rMGGAC predicts that ordered Mg0.75Hg0.25S (Cmmm) has a calculated band gap of 1.36 eV.
HSE06+D3(BJ) predicts that ordered ScSi0.5Ge0.5S3 (R3) has an elastic constant C13 of 13.91 GPa, an elastic constant C33 of 47.59 GPa, an elastic constant C44 of 13.61 GPa and a Poisson's ratio (Hill average) of 0.237.
HSE06 hybrid DFT gives Pb3Sn3SeS5 (Cm) (+1.5% biaxial strain in the (100) plane) a lattice constant a of 6.990 Å, a lattice constant b of 12.42 Å, a lattice constant c of 8.105 Å, a density of 6.008 g/cm³, a mean distance to the nearest neighbour of 2.744 Å and a shortest distance from Pb to its first shell of neighbours of 2.763 Å.
r2SCAN meta-GGA predicts that tetragonal perovskite PbTiO3 (-1% uniaxial deformation along [100]) has a lowest optical phonon at the zone centre (negative if imaginary) of 99.41 cm⁻¹.
SCAN+rVV10 predicts that WC-type MoN has a volume of 10.0 Å³/atom. When MoN (P63mc) is measured, the volume is 10.01 Å³/atom (diffraction).
HSE06 hybrid DFT predicts that GeSb2Se2Te2 (R-3m) (+2% biaxial strain parallel to (10-10)) has a volume of 27.6 Å³/atom.
MACE-MPA-0 (machine-learned potential) predicts that Sr2Mn3As2O2 (I-4m2) (constrained to the Ba2Mn3As2O2 lattice) (remark: without LO-TO splitting) has a highest zone-center phonon frequency of 357 cm-1.
SCAN gives LaPtIrP2 (I-4m2) a density of states within about 0.2 eV of the Fermi level of 0.631 states/eV per atom.
DFT-LDA predicts that NaRuF6 (P312) has a formation energy of -2.23 eV/atom.
evGW@r2SCAN predicts that Bi2PbSnO6 (R-3) has a calculated band gap of 2.77 eV.
PET-MAD-S 1.6 (machine-learned potential) predicts that ScPd2Sb (I4/mmm) has a volume of 17.7 Å³/atom.
PET-OMat-S (machine-learned potential) gives RuCo2Ag (P3m1) (external pressure of 6 GPa) (remark: without LO-TO splitting) a highest zone-center phonon frequency of 296 cm-1.
SOGGA predicts that ScSbTe (P4/nmm) has a density of states within about 0.2 eV of the Fermi level of 0.409 states/eV per atom.
HSE06 hybrid DFT gives Cu3VSe3Te (R3m) a calculated band gap of 1.53 eV.
DFT (PBEsol) predicts that Cd6ZnTe7 (R3m) has an elastic Debye temperature of 166.4 K.
PET-OMat-S+D3(BJ) (machine-learned potential) predicts that Al2InGaTe2SeS (Cm) has a formation energy of -0.47 eV/atom.
DFT (PBEsol) gives In3BP4 (P-4m2) a calculated band gap of 0.19 eV.
r2SCAN meta-GGA gives FeAl (Imma) (external pressure of 4 GPa) (remark: doubtful: the cells may differ in a second way, such as a distortion that only some of them made, so their differences needn't come from the stated change; without LO-TO splitting) a highest zone-center phonon frequency of 373 cm-1.
HSE06 hybrid DFT predicts that SrSc2Te4 (P2/m) has a density of 4.842 g/cm³, a mean distance to the nearest neighbour of 2.963 Å, a lattice constant a of 7.203 Å, a lattice constant b of 4.273 Å, a lattice constant c of 8.018 Å and a β of the conventional cell of 107.1 °.
SOGGA11 gives TiNi (Pnma) (remark: doubtful: it relaxed to a cell whose proportions differ from the given one's by over 8%) a calculated band gap of 0.00 eV. Experimentally, TiNi (austenite, Pm-3m) has a band gap of 0 eV (metallic, no gap).
EAM (force field) gives W2AgCuAl8 (P312) (remark: doubtful: it relaxed to a cell whose proportions differ from the given one's by over 8%) a lowest optical phonon at the zone centre (negative if imaginary) of 43.18 cm⁻¹.
DFT (PBEsol) predicts that Zr3IrGa5 (P-62m) has a formation energy of -0.71 eV/atom.
HSE06 hybrid DFT predicts that KIrSe2 (P-3m1) has a mean electron effective mass of 0.36 m_e.
EAM (force field) gives Pt3Pd (Pm-3m) a shear modulus (Hill average) of 64.11 GPa, a Young's modulus (Hill average) of 178.9 GPa, an elastic constant C11 of 343.1 GPa, an elastic constant C12 of 254.1 GPa, an elastic constant C44 of 81.92 GPa and a Poisson's ratio (Hill average) of 0.395.